DFT results

Q: What does LDA give for antiperovskite Mn3GaC?
A: The calculated E_gap is 0.0 eV.

Task: estimate the HSE06@PBE result for ordered Zn0.5Cd0.5Te [P3m1, trigonal] (3 + 3 superlattice).
Answer: calculated E_gap 1.4 eV

Task: estimate the HSE06@PBE result for HfSnS2Se2 [P3m1, trigonal].
Answer: calculated E_gap 1.3 eV

Task: estimate the r2SCAN result for FeB-type hafnium monosilicide.
Answer: calculated E_gap 0.0 eV

Q: What does PBEsol give for ordered Cd0.5Hg0.5O [P3m1, trigonal]?
A: The calculated E_gap is 0.0 eV.

Q: What does SCAN give for ordered In0.5Ga0.5Sb [P3m1, trigonal] (4 + 4 superlattice)?
A: The calculated E_gap is 0.0 eV.
When In0.5Ga0.5Sb (alloy, F-43m) is measured, the band gap is 0.43 eV.

Task: estimate the HSE06 result for Hg4Se2TeS [P3m1] (1 + 1 superlattice).
Answer: calculated E_gap 0.0 eV

Task: estimate the LDA result for ordered Hg0.5Zn0.5Te [P3m1, trigonal] (remark: doubtful: the gap is so narrow that the bands may be crossed or inverted).
Answer: calculated E_gap 0.1 eV

Task: estimate the rVV10 result for a two-dimensional (2D) nanosheet of Bi2Te2S (two layers, turned 180°, Te over S).
Answer: calculated E_gap 0.7 eV

Task: estimate the r2SCAN+rVV10 result for PdSnTe2 [P21/m].
Answer: calculated E_gap 0.0 eV

Task: estimate the HSE06@PBE result for In2GaP2As [Imm2, orthorhombic].
Answer: calculated E_gap 1.0 eV

Q: What does LDA give for RbAuTe [Pmma, orthorhombic]?
A: The calculated E_gap is 0.8 eV.

Q: What does LDA give for Ni3Ga [Pm-3m, cubic]?
A: The calculated E_gap is 0.0 eV.
In experiments on it, the band gap is 0 eV (Cu3Au type, a metal, no gap).

Task: estimate the PBE result for calcite-type indium orthoborate [R-3c, rhombohedral].
Answer: calculated E_gap 3.0 eV
Experiment gives it a band gap of 5.4 eV (powder).

Task: estimate the vdW-DF-C09 result for a sheet of WSeTe.
Answer: calculated E_gap 1.4 eV

Task: estimate the PBEsol result for CoCuIn [P3m1, trigonal].
Answer: calculated E_gap 0.0 eV

Task: estimate the SCAN result for 3R-ScAgO2.
Answer: calculated E_gap 2.5 eV
In experiments on it, the optical gap is 3.8 eV (powder, diffuse reflectance).

Q: What does HSE06 give for In4AlGaAs4Sb2 [P3m1, trigonal] (1 + 1 superlattice)?
A: The calculated E_gap is 0.6 eV.

Task: estimate the AM05 result for AgAuPdSn [Pmn21, orthorhombic].
Answer: calculated E_gap 0.0 eV

Task: estimate the HSE06@PBE result for InGaAl2N4 [P3m1, trigonal] (2 + 2 superlattice).
Answer: calculated E_gap 2.0 eV

Task: estimate the HSE06 result for YBiSc2O6 [P-3m1, trigonal] (1 + 1 superlattice).
Answer: calculated E_gap 2.4 eV

Task: estimate the PBE+D3(BJ) result for a two-dimensional (2D) nanosheet of GeSSe (two layers, parallel, Se over Se).
Answer: calculated E_gap 0.0 eV

Q: What does LDA give for calcite-type scandium borate?
A: The calculated E_gap is 4.1 eV.

Task: estimate the GW (G0W0 from PBE) result for NaAgCl2 [P4/mmm, tetragonal] (1 + 1 superlattice).
Answer: calculated E_gap 2.9 eV